With r2SCAN+D3(BJ), we obtain for AlPSnS (space group P3m1) an atomic volume of 24.3 Å^3/atom.
Calculations on La$_{2}$MnPd$_{3}$P$_{4}$ (space group P-4m2) with SCAN+rVV10 (remark: not the ground state) yield a computed band-gap energy of 0.00 eV.
With r2SCAN meta-GGA, we obtain for Sc$_{2}$Hf$_{2}$Pd$_{9}$Pt$_{3}$ (space group Fmm2) an atomic volume of 15.8 Å^3/atom.
With HSE06+D3, we obtain for TiSn$_{2}$S$_{3}$Se$_{3}$ (space group R3) a computed min. direct gap of 1.277 eV.
With DFT (PBEsol), we obtain for LaInSe$_{2}$ (space group Pm) a theoretical density of 6.711 g/cm^3, a nearest-neighbor distance averaged over all atoms of 2.843 Å, a lattice constant a of 4.115 Å, a unit-cell edge length b of 4.412 Å, a unit cell dimension c of 5.975 Å and a conventional unit-cell parameter β of 110.1 °.
Calculations on C$_{2}$H$_{5}$Cl (space group P2$_{1}$/c) (at 3 gigapascals) with SevenNet-0+D3(BJ) (machine-learned potential) yield a lowest zone-center optical phonon frequency (negative if imaginary) of 67.93 cm^-1.
Calculations on LuInC3N6 (space group R3) with MACE-MPA-0 (machine-learned potential) yield a lowest zone-center optical phonon frequency (negative if imaginary) of 88.30 cm^-1.
Calculations on TiRuCN (space group R3m) with LAK (remark: doubtful: it includes the strain energy of another functional's geometry) yield a formation energy per atom of -0.51 eV per atom.
With DFT-LDA, we obtain for Ta$_{5}$Sb (space group Cmmm) a density of electronic states g(E) within roughly 0.2 eV on either side of the Fermi level of 0.748 states/eV per atom and an energy per atom referenced to the P2/m structure of 2.80 meV/atom.
Calculations on AlAgF$_{6}$ (space group R-3) with r2SCAN meta-GGA yield a lattice constant a of 4.899 Å, a unit cell dimension c of 13.53 Å, a theoretical density of 4.406 g/cm^3 and a nearest-neighbor distance averaged over all atoms of 1.842 Å.
Calculations on NbAuAl (space group P6$_{3}$/mmc) with DFT (PBEsol) yield an atomic volume of 16.4 Å^3/atom.
Calculations on Mn$_{2}$CoS$_{2}$O$_{4}$ (space group Cm) ([010] axis strained uniaxially by -0.8%) with r2SCAN+rVV10 yield a distance from Co to its farthest first-shell neighbor of 1.902 Å and a mean ε$_{trans}$ of 0.221 %.
With GW (G0W0@PBE), we obtain for ordered Hf$_{0.5}$Zr$_{0.5}$OSe (space group Pmm2) (at 8 gigapascals) a computed band-gap energy of 1.52 eV.
With r2SCAN meta-GGA, we obtain for ZnWO$_{4}$ (space group C2) a formation energy per atom of -2.00 eV per atom. When ZnWO4 (P2/c) is measured, the formation enthalpy is -293 kcal/mol (298 K).
With HSE06 hybrid DFT, we obtain for Nb$_{3}$Au (space group P4/nmm) a density of electronic states g(E) within roughly 0.2 eV on either side of the Fermi level of 0.693 states/eV per atom.
With DFT (PBEsol), we obtain for Rh$_{2}$In$_{2}$Sn (space group P-3m1) a density of electronic states g(E) within roughly 0.2 eV on either side of the Fermi level of 0.434 states/eV per atom, a G$_{H}$ of 54.69 GPa, a Young's modulus (Voigt–Reuss–Hill average) of 144.8 GPa, an elastic constant C$_{11}$ of 208.1 GPa, an elastic constant C$_{12}$ of 104.9 GPa and an elastic constant C$_{13}$ of 96.14 GPa.
With DFT (PBEsol), we obtain for ordered Rb$_{0.5}$K$_{0.5}$PbP (space group P3m1) a hole effective mass m$_{h}$* harmonically averaged over directions of 0.466 mₑ, a G$_{H}$ of 14.65 GPa, a Young's modulus (Voigt–Reuss–Hill average) of 36.64 GPa, an elastic constant C$_{11}$ of 51.08 GPa and an elastic constant C$_{12}$ of 16.57 GPa.
With DFT (PBEsol), we obtain for Mn$_{3}$IrRhSe$_{8}$ (space group Cm) (remark: not the ground state) an atomic volume of 20.8 Å^3/atom.
With DFT (PBEsol), we obtain for RbLaSe$_{2}$ (space group R-3m) an atomic volume of 33.0 Å^3/atom. Measurements on it find a volume of 33.60 Å³/atom (153 K, diffraction).
With AM05, we obtain for Ba3SrNi2P2O12 (space group P-4m2) a density of electronic states g(E) within roughly 0.4 eV on either side of the Fermi level of 0.525 states/eV per atom, a degree of spin polarisation around E$_{F}$ of -68.42 % and a maximum local spin moment of 1.623 Bohr magnetons.
Calculations on V$_{10}$Fe (space group C2/m) with DFT (PBEsol) yield an atomic volume of 12.6 Å^3/atom.
Calculations on ordered Sr$_{0.5}$Ca$_{0.5}$As$_{2}$O$_{4}$ (space group Cm) with r2SCAN+D3(BJ) yield a hole effective mass m$_{h}$* harmonically averaged over directions of 1.103 mₑ and a median energy of optical excitations of 8.174 eV.
Calculations on ordered W$_{0.5}$Mo$_{0.5}$IrNi$_{2}$ (space group Amm2) with r2SCAN meta-GGA yield a formation energy per atom of -0.13 eV per atom.
Calculations on Sr$_{3}$Bi$_{2}$Se$_{4}$Te$_{2}$ (space group R-3m) with r2SCAN+D3(BJ) yield a theoretical density of 5.968 g/cm^3, a nearest-neighbor distance averaged over all atoms of 3.080 Å, a lattice constant a of 4.367 Å, a unit cell dimension c of 63.27 Å and a mean bond length between the Se site and its 6 nearest neighbours of 3.111 Å.